Simulation summary

Q: What does LDA give for Rb2H2S (C2/c) (remark: without LO-TO splitting)?
A: The ω_max(Γ) is 4050 1/cm.

Q: What does HSE06 give for TaVMo2 (C2/m) (remark: without LO-TO splitting)?
A: The ω_max(Γ) is 279 1/cm.

Task: estimate the SevenNet-0 (machine-learned potential) result for SrCaPt2Ga (Imm2) (-1% biaxial strain in the (010) plane) (remark: without LO-TO splitting).
Answer: ω_max(Γ) 173 1/cm

Q: What does r²SCAN give for EuOH (R-3m) (-3% biaxial strain in the (0001) plane) (remark: without LO-TO splitting)?
A: The ω_max(Γ) is 967 1/cm.

Task: estimate the LDA result for germanium(IV) oxide (P-3m1) (remark: without LO-TO splitting).
Answer: ω_max(Γ) 601 1/cm
Experiment gives GeO2 (rutile-type, P42/mnm) a highest zone-centre phonon of 873 cm⁻¹ (300 K, micro-Raman spectroscopy).

Q: What does rVV10 give for Ge2Se3 (R-3m) (remark: without LO-TO splitting)?
A: The ω_max(Γ) is 228 1/cm.

Task: estimate the r²SCAN result for Li3Tl (Fm-3m) (-0.5% biaxial strain in the (111) plane) (remark: without LO-TO splitting).
Answer: ω_max(Γ) 353 1/cm

Q: What does Stillinger-Weber (force field) give for Cd5HgS4Te2 (P3m1) (remark: without LO-TO splitting)?
A: The ω_max(Γ) is 362 1/cm.

Task: estimate the PBEsol result for Cr3PtN (Pm-3m) (remark: not the ground state; doubtful; without LO-TO splitting).
Answer: ω_max(Γ) 670 1/cm

Task: estimate the SevenNet-0+D3(BJ) (machine-learned potential) result for AgGaP2Se5S (P1) (remark: without LO-TO splitting).
Answer: ω_max(Γ) 465 1/cm

Task: estimate the r²SCAN result for Al3AsSb2 (Imm2) (at 1.5 GPa) (remark: without LO-TO splitting).
Answer: ω_max(Γ) 357 1/cm

Q: What does r²SCAN give for VIr3 (Pm-3m) (-1.5% uniaxial strain along [001]) (remark: without LO-TO splitting)?
A: The ω_max(Γ) is 192 1/cm.

Task: estimate the PBEsol result for SrZn4Si3 (P4/mmm) (remark: without LO-TO splitting).
Answer: ω_max(Γ) 402 1/cm

Q: What does PBEsol give for LiZrNO (P-6m2) (remark: without LO-TO splitting)?
A: The ω_max(Γ) is 580 1/cm.

Task: estimate the PBEsol result for SrPdPt2O6 (Cmmm) (+4.5% biaxial strain in the (100) plane, other dimensions held) (remark: without LO-TO splitting).
Answer: ω_max(Γ) 590 1/cm

Q: What does PBEsol give for Li2PbGeS3Se (Cm) (-2% biaxial strain in the (010) plane) (remark: without LO-TO splitting)?
A: The ω_max(Γ) is 404 1/cm.

Q: What does PET-OMAD-S (machine-learned potential) give for InGa2SbAs2 (Cm) (remark: without LO-TO splitting)?
A: The ω_max(Γ) is 250 1/cm.

Task: estimate the PBEsol result for TiRhAl6 (P4/mmm) (remark: without LO-TO splitting).
Answer: ω_max(Γ) 364 1/cm

Q: What does PBEsol give for strontium gallate (P21) (on the lattice of SrAl2O4) (remark: without LO-TO splitting)?
A: The ω_max(Γ) is 800 1/cm.

Q: What does PBEsol give for IrAu3 (Pm-3m) (remark: without LO-TO splitting)?
A: The ω_max(Γ) is 169 1/cm.

Q: What does r²SCAN give for ordered AlP0.25As0.75 (Amm2) (remark: without LO-TO splitting)?
A: The ω_max(Γ) is 405 1/cm.

Task: estimate the PBEsol result for Sn3As4 (I-43d) (remark: without LO-TO splitting).
Answer: ω_max(Γ) 221 1/cm

Task: estimate the MACE-MPA-0 (machine-learned potential) result for Co5Al4Ge (P4/mmm) (+1% uniaxial strain along [001], other dimensions held) (remark: without LO-TO splitting).
Answer: ω_max(Γ) 361 1/cm

Q: What does PBEsol give for CrAlF6 (R-3) (remark: without LO-TO splitting)?
A: The ω_max(Γ) is 663 1/cm.